How well do first-principles methods describe Lu2Mn2O7 (Fd-3m)?

### Net moment
| source | value | notes |
|---|---|---|
| HSE06 | 0.545 μB/atom | calculated |
| PBEsol | 0.545 μB/atom | calculated |
| r2SCAN+rVV10 | 0.545 μB/atom | calculated |
| r2SCAN+U | 0.545 μB/atom | calculated |
| PBE+U | 0.545 μB/atom | calculated |
| HSE03 | 0.545 μB/atom | calculated |
| r2SCAN | 0.545 μB/atom | calculated |
| expt. | 0.4727 μB | saturation moment per atom, powder, 5 K, magnetization versus field |

### Lattice constant a
| source | value | notes |
|---|---|---|
| PBEsol | 9.759 Å | calculated |
| PBE+U | 9.883 Å | calculated |
| expt. | 9.815 Å | powder |

### Curie-Weiss temperature
| source | value | notes |
|---|---|---|
| r2SCAN+U | 95 K | calculated |
| expt. | 59.9 K | by magnetic susceptibility, on a powder |

### Highest zone-center phonon (calculated without LO-TO splitting)
| source | value | notes |
|---|---|---|
| r2SCAN+U | 728 cm⁻¹ | calculated |
| expt. | 598 cm⁻¹ | powder, Raman |